Computed values

We ran PET-MAD-S 1.6 (machine-learned potential) on hexagonal B2NAs (P-6m2) (remark: doubtful: it includes the strain energy of another functional's geometry) and found that its formation energy is 0.6 eV/atom. When monoclinic Ag-In compound AgIn (Pm) (+0.8% biaxial strain parallel to (001)) is calculated with DFT-r2SCAN, the density of states within about 0.2 eV of the Fermi level is 0.295 states/eV per atom, the energy relative to the unstrained cell is 0.798 meV/atom and the mean in-plane stress, positive in tension is 0.645 GPa. We ran PW91 on rutile (TiO2) (P = 4.5 GPa) and found that its calculated band gap is 1.8 eV. In the lab, TiO2 (rutile, P42/mnm) at ambient pressure shows a band gap of 3.05 eV (crystalline). When hexagonal Na3Sb is calculated with DFT-PBE, the density is 2.662 g/cm³, the mean distance to the nearest neighbour is 3.136 Å, the lattice constant a is 5.367 Å, the lattice constant c is 9.540 Å and the mean distance from the Sb site to its 11 nearest neighbours is 3.323 Å. Experiment gives it a density of 2.67 g/cm³ (hexagonal, calculated from crystal structure) and a = 5.355, c = 9.496 Å (Na3As type). We ran vdW-DF-cx on monoclinic gold gallium bromide AuGaBr4 (C2/m) (P = 3 GPa) and found that its calculated band gap is 1.3 eV. When tetragonal Ga3SbS4 (I4/mmm) (-1.5% biaxial strain parallel to (001)) is calculated with DFT-PBEsol (remark: doubtful), the density of states within about 0.2 eV of the Fermi level is 0.457 states/eV per atom. We ran DFT-PBEsol on wurtzite HgTe (remark: doubtful) and found that its shear modulus (Hill average) is 12.91 GPa, its Young's modulus (Hill average) is 35.10 GPa, its elastic constant C11 is 59.48 GPa, its elastic constant C12 is 37.10 GPa, its elastic constant C13 is 26.89 GPa and its elastic constant C33 is 72.94 GPa. In experiments on HgTe (F-43m), the shear modulus is 14.7 GPa and the Young's modulus is 39.4 GPa (290 K, Hill average from single-crystal stiffnesses). When orthorhombic ordered Hf0.5Zr0.5GeN2 (Pmm2) is calculated with DFT-PBEsol, the density is 7.909 g/cm³, the mean distance to the nearest neighbour is 2.227 Å, the lattice constant a is 3.029 Å, the lattice constant b is 5.800 Å, the lattice constant c is 5.629 Å and the mean distance from the Ge site to its 6 nearest neighbours is 2.453 Å. We ran AM05 on rhombohedral ordered Cd0.5Zn0.5Te (R3m) (-1.5% biaxial strain parallel to (0001)) and found that its energy relative to the unstrained cell is 4.629 meV/atom and its mean in-plane stress, positive in tension is -1.266 GPa. We ran DFT-PBEsol on rhombohedral ordered CoGe0.25Si0.75 (R3) (+2.4% [0001]/[11-20] shear strain) and found that its mean distance to the nearest neighbour is 2.303 Å, its shortest distance from Co to its first shell of neighbours is 2.288 Å and its longest distance from Co to its first shell of neighbours is 2.794 Å. When Ru4Pt2NiAl7 (P4mm) (+1.2% uniaxial strain along [110]) is calculated with DFT-PBEsol, the volume is 13 Å³/atom. We ran DFT-PBEsol on rhombohedral LiAsF6 (R-3) and found that its lowest optical phonon at the zone centre (negative if imaginary) is 90.32 cm⁻¹, its mean electronic relative permittivity is 2.059, its long-wavelength refractive index (mean over directions) is 1.435 and its birefringence (extraordinary less ordinary index) is 0.002. When orthorhombic Fe-Co-Mn-Ni compound Fe2CoMnNi4 (Pmmm) is calculated with SevenNet-0 (machine-learned potential), the formation energy is 0.0 eV/atom. We ran DFT-HSE06 on a two-dimensional structure of nickel bromide NiBr2 (same cell size and shape as NiCl2) and found that its ionization energy is 6.8 eV. When orthorhombic Ru-Co-Pd-Ni compound RuCoPdNi (Pmmm) (-3% biaxial strain parallel to (001)) is calculated with DFT-PBEsol, the density of states within about 0.2 eV of the Fermi level is 1.461 states/eV per atom, the spin polarisation near the Fermi level is -6.71 % and the largest spin moment on one atom is 1.757 μB. We ran MACE-MPA-0 (machine-learned potential) on TaNbCo3Cu3 (P-6m2) (+2.4% biaxial strain in the (11-20) plane, other dimensions held) and found that its energy relative to the unstrained cell is 19.27 meV/atom and its mean in-plane stress, positive in tension is 9.516 GPa. When hexagonal niobium molybdenum selenide NbMoSe4 (P-6m2) (-0.75% biaxial strain parallel to (0001)) is calculated with GFN1-xTB (tight binding) (remark: doubtful: it relaxed to a cell whose proportions differ from the given one's by over 8%), the density of states within about 0.2 eV of the Fermi level is 0.795 states/eV per atom, the energy relative to the unstrained cell is 0.777 meV/atom and the mean in-plane stress, positive in tension is -1.010 GPa. When GaAs (Pa-3) (on the lattice of InAs) is calculated with DFT-r2SCAN, the longitudinal speed of sound in a polycrystal is 3.555 km/s, the transverse speed of sound in a polycrystal is 2.505 km/s and the elastic Debye temperature is 272.8 K. In experiments on unstrained GaAs (F-43m), the longitudinal speed of sound is 5150 m/s and the transverse speed of sound is 3.35 km/s (300 K). In experiments on unstrained GaAs (phase not stated), the Debye temperature is 345 K (listed as high-temperature value). We ran MACE-MPA-0 (machine-learned potential) on TiWSi4 (Amm2) (remark: doubtful: it relaxed to a cell whose proportions differ from the given one's by over 8%) and found that its lowest optical phonon at the zone centre (negative if imaginary) is 95.79 cm⁻¹. When orthorhombic tantalum tungsten molybdenum sulfide TaW2MoS8 (Pmm2) is calculated with rev-vdW-DF2, the density of states within about 0.4 eV of the Fermi level is 0.277 states/eV per atom. When Ba2ZnMoO6 (Fm-3m) is calculated with DFT-PBE, the lattice constant a is 8.210 Å, the density is 6.386 g/cm³, the mean distance to the nearest neighbour is 2.156 Å, the shortest distance from Mo to its first shell of neighbours is 1.942 Å and the longest distance from Mo to its first shell of neighbours is 1.942 Å. Experimentally, Ba2ZnMoO6 (Fm-3m) has a = 8.103 Å. We ran PET-MAD-S 1.6 (machine-learned potential) on trigonal magnesium copper selenide MgCuSe2 (P3m1) and found that its formation energy is -0.7 eV/atom. When Na3AlP2 (C2/c) (-3% biaxial strain in the (001) plane) is calculated with DFT-r2SCAN, the lattice constant a is 8.959 Å, the lattice constant b is 12.78 Å, the lattice constant c is 6.123 Å, the density is 2.050 g/cm³, the mean distance to the nearest neighbour is 2.595 Å and the shortest distance from Al to its first shell of neighbours is 2.399 Å. Measurements on unstrained Na3AlP2 (orthorhombic, Ibam) find a density of 1.94 g/cm³ (calculated from X-ray cell). We ran DFT-PBE on GeSi5 (P3m1) (+2% biaxial strain in the (0001) plane) and found that its strain normal to the (0001) plane is -0.549 %.